{"formula": "GaN, layered hexagonal, buckling suppressed by constraint, Gd dopant on 16.7% of cation sites", "case": "epitaxial constraint: wurtzite-phase (0001), biaxial strain +3%, single quasirandom configuration, Ga40Gd8N48", "xc": "r2SCAN", "remark": "not checked against measurements", "unit-cell edge length a [Å]": 3.397, "c-axis lattice parameter [Å]": 4.923}
{"formula": "polar orthorhombic (Pca21) Hf0.5Zr0.5O2 with La on 6.25% of the cation sites and compensating vacancies on 1.56% of the O sites", "case": "(001) film at -1% biaxial strain, one quasi-random Hf15Zr15La2O63 cell", "xc": "r2SCAN", "remark": "not checked against measurements", "unit-cell edge length a [Å]": 5.245, "b-axis lattice constant [Å]": 5.027, "c-axis lattice parameter [Å]": 5.157}
{"formula": "PdIn", "sg": "Pm-3m", "experimental value": "a = 3.243 Å", "xc": "PBEsol", "lattice parameter along the a axis [Å]": 3.247}
{"formula": "polar orthorhombic (Pca21) HfO2 with Sm on 18.8% of the cation sites and compensating vacancies on 4.69% of the O sites", "case": "stress-free, one quasi-random Hf26Sm6O61 cell", "xc": "PBEsol", "remark": "not checked against measurements; the polar phase is strongly distorted", "unit-cell edge length a [Å]": 5.230, "b-axis lattice constant [Å]": 5.117, "c-axis lattice parameter [Å]": 5.139}